When P-AuBr is calculated with r2SCAN+D3(BJ), the average electron effective mass is 0.71 m_e.

When Cd5HgS6 (P3m1, trigonal) (+1.12% shear deformation between [0001] and [11-20]) is calculated with DFT (LDA), the average electron effective mass is 0.07 m_e.

We ran MACE-MPA-0 (machine-learned potential) on YScAl2O6 (P-3m1, trigonal) (same cell size and shape as YLuAl2O6) (remark: without LO-TO splitting) and found that its highest phonon wavenumber at q = 0 (without LO–TO splitting) is 789 cm-1.

When YGa2 (P6/mmm, hexagonal) is calculated with DFT-PBE, the near-Fermi-level density of states (DOS, window half-width ≈ 0.2 eV) is 0.419 states/eV per atom and the mean Fermi velocity ⟨vF⟩ is 6.412 10⁵ m/s.

When CdMg3O4 (P3m1) is calculated with PET-OMat-S (machine-learned potential), the bulk elastic modulus is 105 GPa.

We ran HSE06@PBE on Na2Si2O5 (Ccc2, orthorhombic) (+0.5% equibiaxial strain in (001)) and found that its theoretical band gap is 6.25 eV.

We ran DFT-r2SCAN on CaI2 (Pnnm) (-0.8% uniaxial strain along [010]) and found that its ΔE vs. the undeformed cell is 0.156 meV/atom and its uniaxial stress σ (positive in tension) is -0.150 GPa.

When Pb4S2SeTe (Pm, monoclinic) is calculated with PBE0@PBE, the theoretical lowest direct bandgap is 1.278 eV.

We ran SCAN on Fe3In2 (R-3m) and found that its total magnetic moment per atom is 1.46 Bohr magnetons per atom.

When LaYNb2O8 (C2, monoclinic) is calculated with r2SCAN+rVV10, the formation energy per atom is -3.49 eV per atom.

When ordered In0.375Ga0.625N (Pm, monoclinic) (+1.5% equibiaxial strain in (001)) is calculated with DFT-PBEsol, the lattice parameter a is 5.459 Å, the lattice constant b is 6.712 Å, the unit-cell parameter c is 5.690 Å, the density is 6.412 g/cm³, the average nearest-neighbour interatomic distance is 1.992 Å and the shortest center-to-vertex distance in the In coordination polyhedron is 2.120 Å.

When WTiO4 (Cmmm) (+2.4% uniaxial strain along [010]) is calculated with DFT-PBEsol, the lattice parameter a is 6.640 Å, the lattice constant b is 7.024 Å, the unit-cell parameter c is 2.813 Å, the density is 7.484 g/cm³, the average nearest-neighbour interatomic distance is 1.982 Å and the shortest center-to-vertex distance in the W coordination polyhedron is 1.958 Å.

When ZrTaSi2 (Pm, monoclinic) is calculated with DFT-PBEsol, the formation energy per atom is -0.74 eV per atom.

When hcp La (P63/mmc, hexagonal) (-0.8% equibiaxial strain in (0001)) is calculated with PBEsol+SOC, the near-Fermi-level density of states (DOS, window half-width ≈ 0.2 eV) is 1.946 states/eV per atom and the mean Fermi velocity ⟨vF⟩ is 3.357 10⁵ m/s.

When BaTiO3 (Amm2, orthorhombic) (ε_[100] = +4.5%, uniaxial) is calculated with GLLB-SC, the harmonic average of the effective mass of holes over crystal directions is 1.410 m_e.

We ran DFT-PBE on a sheet of Sn2ZnO3 and found that its lattice parameter a is 3.883 Å, its lattice constant b is 11.45 Å, its average nearest-neighbour interatomic distance is 2.105 Å, its geometric thickness (center to center of the outermost atoms) is 3.020 Å, its shortest center-to-vertex distance in the Zn coordination polyhedron is 1.959 Å and its maximum distance from Zn to its first-shell neighbors is 2.062 Å.

When ordered Hf0.5Zr0.5N (P-6m2, hexagonal) (ε_[1-100] = -1.5%, uniaxial) is calculated with DFT-PBEsol, the average volume per atom is 11.5 Å³/atom.

We ran GFN1-xTB (tight binding) on In2Al3P2As3 (R3m, rhombohedral) and found that its average volume per atom is 23.3 Å³/atom.

When β-GaSe (P63/mmc) is calculated with rSCAN, the theoretical lowest direct bandgap is 1.306 eV. In experiments on it, the smallest direct gap is 1.97 eV (powder, diffuse reflectance).

When Cd4S2SeTe (P3m1) is calculated with Stillinger-Weber (force field), the average volume per atom is 27.6 Å³/atom.

We ran DFT (LDA) on a free-standing 2D crystal of InI (in-plane uniaxial ε = +1%, ⊥ shortest lattice translation, other dimensions kept constant) and found that its E_vac − E_CBM is 3.06 eV.

We ran r2SCAN+D4 on MgSe (P63mc, hexagonal) and found that its wavenumber of the lowest-lying optical phonon at the Brillouin zone centre (negative if imaginary) is 20.26 cm-1, its average electronic part of the relative permittivity is 4.243, its mean long-wavelength refractive index is 2.060 and its refractive index difference ne − no is 0.004. Experimentally, MgSe (rock salt, Fm-3m) has an electronic permittivity of 5.9 and a refractive index of 2.44 (at 589 nm).

When Hf3ZrMoWN6 (R3, rhombohedral) (+2.4% equibiaxial strain in (0001)) is calculated with MACE-MPA-0 (machine-learned potential), the ΔE vs. the undeformed cell is 14.38 meV/atom and the average of the two in-plane principal stresses (tension taken as positive) is 8.031 GPa.

When Zn4SiGe3N8 (P1, triclinic) (ε_[010] = -1.2%, uniaxial) is calculated with DFT-PBE, the average volume per atom is 12.0 Å³/atom.